Calculated properties

Formula & Space group & Case & Functional & Remark & Result & lab value \\
\hline
Mn3SnN & R-3m & at 16 GPa & LDA & - & net moment 0.00 μB/atom & Mn3SnN (perovskite, Pm-3m) at ambient pressure: saturation moment per atom 0.396 μB (ferromagnetic, per Mn atom) \\
MnPdNi6 & P4/mmm & - & PBEsol & - & density 9.556 g/cm³; mean distance to the nearest neighbour 2.479 Å; lattice constant a 3.546 Å; lattice constant c 7.098 Å; mean distance from the Pd site to its 12 nearest neighbours 2.534 Å & - \\
ZrSiO$_{4}$ & Cmmm, #65 & - & HSE03 & - & calculated smallest direct gap 2.811 eV & - \\
intermetallic Ag$_{3}$Cu$_{3}$Sn$_{2}$ & Pmm2, #25 & - & PBEsol & - & volume 16.1 Å³/atom & - \\
titanium ruthenium iridium oxide Ti$_{2}$RuIrO$_{8}$ & Cmm2, #35 & - & LDA & - & net moment 0.00 μB/atom & - \\
rutile-type VF$_{2}$ & - & (001) in-plane biaxial strain of +0.5% & mBJ & - & hole mass (harmonic mean over directions) 4.445 m_e; largest spin moment on one atom 2.760 μB & - \\
molybdenum vanadium sulfide Mo$_{3}$VS$_{8}$ & P$\bar{6}$m2, #187 & - & PBEsol & doubtful: it includes the strain energy of another functional's geometry & energy of formation -1.15 eV/atom & - \\
ordered In$_{0.5}$Al$_{0.5}$N & P3m1, #156 & - & PBEsol & - & volume 12.9 Å³/atom & - \\
lead carbide PbC$_{3}$ & P$\bar{4}$m2, #115 & - & PET-OMAD-S (machine-learned potential) & - & energy of formation 1.63 eV/atom & - \\
pre-perovskite PbTiO3 & I4/m & - & PBE & - & mean electron mass 1.09 m_e & - \\
SbGa2P2As & Imm2 & - & PBE & - & energy of formation -0.08 eV/atom & - \\
niobium tungsten sulfide NbWS$_{4}$ & P$\bar{6}$m2, #187 & - & PBE & - & density of states within about 0.2 eV of the Fermi level 0.423 states/eV per atom & - \\
Ruddlesden-Popper Sr$_{2}$MnO$_{4}$ & - & (001) in-plane biaxial strain of +1.6% & PBE & - & lattice constant a 3.874 Å; lattice constant c 12.49 Å; density 5.214 g/cm³; mean distance to the nearest neighbour 2.102 Å; shortest distance from O to its first shell of neighbours 1.937 Å; longest distance from O to its first shell of neighbours 1.945 Å & unstrained Sr2MnO4 (β, K2NiF4 type, I4/mmm): a = 3.787, c = 12.496 Å \\
A15 Ti3Ir & Pm-3n & - & MACE-MPA-0 (machine-learned potential) & - & volume 15.4 Å³/atom & volume 15.64 Å³/atom (diffraction) \\
ordered Ta$_{0.75}$Nb$_{0.25}$N & P3m1, #156 & - & MACE-MPA-0 (machine-learned potential) & - & volume 12.7 Å³/atom & - \\
intermetallic Nb$_{3}$W$_{2}$Mo$_{2}$ & Fmm2, #42 & (001) in-plane biaxial strain of +2.25% & r2SCAN & - & lattice constant a 3.275 Å; lattice constant b 4.642 Å; lattice constant c 31.29 Å; density 11.71 g/cm³; mean distance to the nearest neighbour 2.738 Å; shortest distance from Nb to its first shell of neighbours 2.755 Å & - \\
Ge$_{2}$Ga$_{2}$O$_{5}$ & P$\bar{3}$m1, #164 & - & rVV10 & - & hole mass (harmonic mean over directions) 1.011 m_e & - \\
barium calcium titanium oxide BaCaTi$_{2}$O$_{6}$ & P4/mmm, #123 & - & PET-MAD-S 1.6+D3(BJ) (machine-learned potential) & - & volume 11.9 Å³/atom & - \\
Ba2ZrTiO6 & Fm-3m & at 10 GPa & rigid-ion Morse (force field) & - & volume 13.0 Å³/atom & - \\
intermetallic CuZr & Pm$\bar{3}$m, #221 & (111) in-plane biaxial strain of -1% & PBEsol & - & density of states within about 0.2 eV of the Fermi level 1.333 states/eV per atom; mean Fermi velocity 3.087 10⁵ m/s; energy relative to the unstrained cell 1.963 meV/atom; mean in-plane stress, positive in tension -1.920 GPa & - \\
Li$_{2}$PTaO$_{6}$ & R3, #146 & - & PBEsol & doubtful: it includes the strain energy of another functional's geometry & energy of formation -2.41 eV/atom & - \\
Nb$_{4}$BPO$_{2}$ & P$\bar{3}$m1, #164 & - & SevenNet-l3i5 (machine-learned potential) & - & volume 12.4 Å³/atom & - \\
niobium sulfide NbS$_{2}$ & - & 2D sheet & r2SCAN & - & work function 6.20 eV & - \\
K$_{3}$NaCu$_{4}$Mo$_{4}$N$_{8}$ & I$\bar{4}$m2, #119 & - & PBE & - & volume 16.5 Å³/atom & - \\
BaSiS2F2 & Pmn21, #31 & keeping the PbSiS2F2 lattice & rev-vdW-DF2 & - & calculated smallest direct gap 2.803 eV & - \\
Mg2HfTiO6 & P4/mmm & - & PBEsol+U & doubtful & hole mass (harmonic mean over directions) 1.587 m_e & - \\
magnesium tin nitride MgSnN$_{2}$ & P3m1, #156 & pressurized to 12 GPa & MACE-MPA-0 (machine-learned potential) & - & lowest optical phonon at the zone centre (negative if imaginary) 123.4 cm⁻¹ & - \\
indium vanadium nitride In$_{3}$V$_{3}$N$_{8}$ & Pm, #6 & (001) in-plane biaxial strain of +3.6% & PBE & - & longest distance from N to its first shell of neighbours 2.347 Å; strain normal to the (001) plane -4.434 % & - \\
Ba2SnTiO6 & P4/mmm & at 8 GPa & PW91 & - & calculated smallest direct gap 2.969 eV & - \\
InGa$_{2}$SbAs$_{2}$ & P3m1, #156 & - & PBE & - & volume 27.9 Å³/atom & - \\
ordered GeTe$_{0.25}$Se$_{0.75}$ & R3m, #160 & - & PET-OMAD-S (machine-learned potential) & - & energy of formation -0.19 eV/atom & - \\
C15 KBi$_{2}$ & - & - & PBEsol & - & bulk modulus 33 GPa & - \\